Ti$_2$Ge (P4/nmm); r²SCAN; calculated electronic band gap: 0.0 eV
CaSn2O3 (Pnma); r2SCAN+rVV10; calculated electronic band gap: 1.7 eV
BiO$_2$ (dibismuth tetroxide) (C2/c); HSE; calculated electronic band gap: 2.2 eV [observed: band gap = 2.0 eV (powder)]
Li$_2$Mo$_3$S$_4$ (P-1); HSE; calculated electronic band gap: 2.1 eV
stibioclaudetite (SbAsO$_3$) (P2$_1$/c); HSE; calculated electronic band gap: 4.5 eV
Ce$_2$W$_3$O$_{12}$ (C2/c); HSE; calculated electronic band gap: 3.2 eV
Ca2ScO3 (Immm); r²SCAN; calculated electronic band gap: 0.0 eV
pyrite-type MgSe$_2$ (Pa-3); G0W0 with spin-orbit coupling; calculated electronic band gap: 3.2 eV
NaCa$_2$YTe$_4$ (P2/m); HSE; calculated electronic band gap: 1.5 eV
Rb2Sb4O11 (C2/m); HSE; calculated electronic band gap: 3.9 eV
Cd$_{10}$P$_2$O$_4$S$_9$F$_4$ (P-4); HSE; calculated electronic band gap: 2.3 eV
NaB$_3$As (P-3m1); HSE; calculated electronic band gap: 3.1 eV